Computed values

crystal & symmetry & case & theory & remark & result & measured \\
\hline
Au3VSe4 & P-43m & Cl substituting for Se, 1 in 16 & HSE & doubtful: the moment doesn't fit the electron count, so bands are partly filled on this k-mesh & calculated width of the largest electronic gap close to EF 1.182 eV; calculated HOMO-LUMO gap 0.000 eV; net spin magnetic moment per cell 1.5 Bohr magnetons; maximum site-projected spin moment 1.861 Bohr magnetons & - \\
Zr4NiGa & I422, no. 97 & neutral antisite Ni on the Zr sublattice (Ni_{Zr}), 24-atom host supercell & r²SCAN & - & DOS near EF (about ±0.4 eV) 1.035 states/eV per atom & - \\
MgAgCu2 & I-4m2 & neutral Cu-on-Ag antisite, 32-atom cell & vdW-DF3-opt1 & - & DOS near EF (about ±0.4 eV) 0.301 states/eV per atom & - \\
Ti2Mo5CrN8 & P3m1, no. 156 & B-for-N substitution (B_{N}) (site 4 of 8), x_B = 12.5% & revTPSS & - & DOS near EF (about ±0.4 eV) 0.435 states/eV per atom; net spin magnetic moment per cell 0.003 Bohr magnetons; maximum site-projected spin moment 0.002 Bohr magnetons & - \\
Ga4SeS3 & C2/m, no. 12 & In-for-Ga substitution (In_{Ga}) (site 4 of 4), on 1 of 24 sublattice sites & HSE06+D3(BJ) & - & calculated width of the largest electronic gap close to EF 2.282 eV; calculated HOMO-LUMO gap 2.282 eV & - \\
β-GaS & P63/mmc & Zn substituting for S, 1 in 16 & HSE & doubtful: it includes the strain energy of another functional's geometry & substitutional energy 4.0 eV & - \\
GaNbO4 & I41md & - & GGA-PBEsol & - & lowest zone-center optical phonon frequency (negative if imaginary) 36.88 cm-1 & - \\
Pd12Ag3Ge & P4/mmm, no. 123 & - & r²SCAN & - & DOS near EF (about ±0.4 eV) 0.848 states/eV per atom & - \\
ScRhPtZn & F-43m, no. 216 & - & rSCAN & - & DOS near EF (about ±0.4 eV) 0.422 states/eV per atom & - \\
BiSbSe2Te & P21/m, no. 11 & - & DFT-LDA & - & E_f -0.2 eV/atom & - \\
YbPd2Si(0 1 0) surface & Pnma, no. 62 & 10.3 Å thick film & HISS & - & DOS near EF (about ±0.2 eV) 0.360 states/eV per atom & - \\
normal spinel magnesium aluminate & - & Bi-for-Mg substitution (Bi_{Mg}), on 1 of 8 sublattice sites & r²SCAN & - & substitutional energy 9.5 eV & - \\
TaNb2C2(11-20) surface & R-3m, no. 166 & 9.4 Å thick film & HSE & doubtful: it includes the strain energy of another functional's geometry & surface energy γ 3.5 J/m2 & - \\
Pt5Ag & Cmmm & - & GGA-PBEsol & - & elastic-constant Debye temperature TD 264.9 K & - \\
Ba3Pd2Ge4 & C2/m & - & HSE & - & calculated energy gap 0.0 eV & - \\
TlFeSe2(1 0 0) surface & C2/m, no. 12 & 10.3 Å thick film & r²SCAN & not the ground state; doubtful & average nearest-neighbor distance 2.440 angstrom; height difference between the highest and lowest nuclei in the film 9.215 angstrom; shortest interatomic contact 2.230 angstrom & - \\
HfGeTe & - & (100) thin film, approx. thickness 10 Å, Si instead of the outermost Ge & GGA-PBEsol & - & average nearest-neighbor distance 2.778 angstrom; thickness excluding van der Waals radii 8.003 angstrom; first-neighbor distance from a substitutional site to the film's host atoms 2.615 angstrom & - \\
Te3SeO8 & C2, no. 5 & - & GGA-PBEsol & - & cell volume per atom 14 A^3/atom & Te3SeO8 (P-1): volume = 14.64 Å³/atom (diffraction) \\
Hf6GaBi2 & P-62m, no. 189 & neutral vacancy on the Bi sublattice (V_{Bi}), 27-site supercell, all Δμ = 0 relative to the elemental phases & HSE & doubtful: it includes the strain energy of another functional's geometry & defect formation enthalpy ΔHf 4.0 eV & - \\
Pt2Cu & I41/amd, no. 141 & - & GGA-PBEsol & - & lattice constant a 5.121 angstrom; unit-cell edge length c 7.273 angstrom; D_calc 15.80 g/cm^3; average nearest-neighbor distance 2.708 angstrom; average bond length from Cu to its 16 closest atoms 3.040 angstrom & - \\
FeCoPt3Ni4 & Cm, no. 8 & - & EAM (force field) & - & cell volume per atom 12 A^3/atom & - \\
2H-molybdenum ditelluride & - & Mn-for-Mo substitution (Mn_{Mo}), on 1 of 8 sublattice sites & r²SCAN+rVV10 & - & net spin magnetic moment per cell 1 Bohr magnetons; maximum site-projected spin moment 3.191 Bohr magnetons & - \\
HfPd6Ag & P4/mmm, no. 123 & Cu-for-Ag substitution (Cu_{Ag}), on 1 of 4 sublattice sites & r²SCAN & - & lattice constant a 3.962 angstrom; unit-cell edge length c 7.913 angstrom; average bond length at the dopant site (12 nearest neighbors) 2.775 angstrom; lattice volume change on a per-atom basis -0.986 % & - \\
LaRu2Ga2 & I4/mmm, no. 139 & Pd-for-Ru substitution (Pd_{Ru}), on 1 of 10 sublattice sites & BEEF-vdW & doubtful: it includes the strain energy of another functional's geometry & substitutional energy -1.3 eV & - \\